Simulation summary

orthorhombic TaSi (Pnma) | DFT-r2SCAN | mean density of states in a window of roughly ±0.4 eV centred on E<sub>F</sub> 0.477 states/eV per atom
tetragonal CuO (P4<sub>2</sub>/mmc) | WC | atomic volume 10.7 Å³/atom [experiment: CuO (C2/c): volume = 10.13 Å³/atom (diffraction)]
tetragonal ZnYAsO (P4/nmm) | r²SCAN+rVV10 | onset of the high-absorption region (α ≥ 10/μm) 2.739 eV | R at 589 nm 31.11 % | n(589 nm) 3.523 | k (589 nm) 0.008 | n(193 nm) 1.196 | k (193 nm) 1.919
Rh2BiSbS2 (P21), 4 + 4 superlattice | DFT-PBEsol | enthalpy of formation -0.56 eV per atom